compound; symmetry; functional; result; measured
orthorhombic Cs₂Ba₃(P₂O₇)₂; P2₁2₁2₁, No. 19; revPBE+D3; volume 18.1 Å³ per atom; volume 17.60 Å³/atom (296 K, diffraction)
LiAlSi2O6; C2/c; r2SCAN+D3; formation energy -3.07 eV per atom; formation enthalpy -3055 kJ/mol (α-spodumene)
monoclinic K₂Si₂O₅; Cc, No. 9; rev-vdW-DF2; "lattice constant a 16.337 Å; lattice constant b 11.296 Å; lattice constant c 9.951 Å; cell angle β 115.86 degrees"; -
CuAl₂O₄ spinel; -; rVV10; lattice constant a 8.189 Å; a = 8.064 Å (spinel)
orthorhombic KY(TeO₃)₂; Pnma, No. 62; vdW-DF-cx; formation energy -1.96 eV per atom; -
monoclinic BaGa₄Se₇; Pc, No. 7; vdW-DF2; volume 29.9 Å³ per atom; volume 26.01 Å³/atom (93 K, diffraction)
hexagonal Ti₃GeC₂; P6₃/mmc, No. 194; revTPSS; volume 12.1 Å³ per atom; -
hexagonal La₂O₂S; P-3m1, No. 164; HSEsol; formation energy -3.39 eV per atom; formation enthalpy -1724 kJ/mol (powder, average of compiled experimental values)